Simulation summary

Q: What does r2SCAN+rVV10 give for β-quartz germania in P6₂22, hexagonal (remark: doubtful)?
A: The hole effective mass mh* harmonically averaged over directions is 3.460 m_0.

Q: What does PBEsol give for cubic cobalt in Fm3̄m, cubic?
A: The mean distance to the closest neighbouring atom is 2.451 Å, the lattice constant a is 3.466 Å and the mean Co-site bond distance (CN = 12) is 2.451 Å.
In experiments on it, a = 3.537 Å.

Task: estimate the PBE+D3(BJ) result for orthorhombic Sb₄Se₃S₃ in Pmn2₁, orthorhombic.
Answer: effective mass of electrons 0.45 m_0

Q: What does LDA give for monoclinic NiCu in C2/m, monoclinic ([010] axis strained uniaxially by -2.4%) (remark: doubtful)?
A: The DOS within ~0.2 eV of EF is 1.025 states/eV per atom.

Task: estimate the r2SCAN result for orthorhombic BaPbZr₂O₆ in Pmm2, orthorhombic (remark: doubtful).
Answer: hole effective mass mh* harmonically averaged over directions 1.771 m_0

Task: estimate the PBEsol result for hexagonal Nb₃Al₃C₅ in P6₃/mmc, hexagonal.
Answer: elastic tensor component C33 351.6 GPa, elastic tensor component C44 185.0 GPa, ν_VRH 0.230, polycrystalline longitudinal elastic wave velocity vl 8.742 km/s, transverse sound velocity vt of the polycrystalline aggregate 5.179 km/s and θD from the mean sound velocity 766.7 K

Q: What does PBEsol give for cubic zirconium dioxide?
A: The E_form is -3.48 eV/atom.
In experiments on ZrO2 (baddeleyite, P21/c), the formation enthalpy is -258.2 kcal/mol.

Task: estimate the HSE06@PBE result for Al2PAs in P3m1 (+1.2% biaxial strain in the (0001) plane).
Answer: calculated Eg (direct) 2.412 eV

Q: What does r2SCAN+D3(BJ) give for trigonal Ga₈Se₅S₃ in P3m1, trigonal?
A: The lattice constant a is 3.689 Å, the unit cell dimension c is 31.80 Å, the crystal density is 4.647 g cm⁻³ and the mean distance to the closest neighbouring atom is 2.405 Å.

Q: What does LDA give for cubic copper aluminate in Fd3̄m, cubic?
A: The net magnetic moment μ is 0.14 μ_B/atom.

Task: estimate the PBE result for 2H-germanium ([112̄0] axis strained uniaxially by -0.75%).
Answer: softest optical mode frequency at q = 0 (negative if unstable) 51.35 1/cm

Q: What does PBEsol give for orthorhombic NaLiCrO₄ in Cmcm, orthorhombic ([001]–[100] shear strain: +4.5%)?
A: The hole effective mass mh* harmonically averaged over directions is 2.887 m_0, the strain-induced change in total energy is 2.197 meV/atom and the τ_shear is 1.246 GPa.

Q: What does r2SCAN+rVV10 give for tetragonal BST50 in P4/mmm, tetragonal (+1.5% (100) biaxial strain) (remark: doubtful)?
A: The hole effective mass mh* harmonically averaged over directions is 1.166 m_0.

Q: What does optB88-vdW give for trigonal W₃ReS₅Se₃ in P3m1, trigonal?
A: The E_form is -0.76 eV/atom.

Q: What does r2SCAN give for tetragonal Ba₂ZrTiO₆ in P4/mmm, tetragonal ([110] axis strained uniaxially by +3%)?
A: The lattice constant a is 4.168 Å, the unit cell dimension c is 8.118 Å, the crystal density is 6.005 g cm⁻³, the mean distance to the closest neighbouring atom is 2.192 Å, the shortest Zr–X distance (X in the first shell) is 2.084 Å and the maximum first-shell bond length around zirconium is 2.126 Å.

Task: estimate the rSCAN result for tetragonal Ba₂TiTaO₆ in P4/mmm, tetragonal (remark: doubtful: it includes the strain energy of another functional's geometry).
Answer: E_form -3.32 eV/atom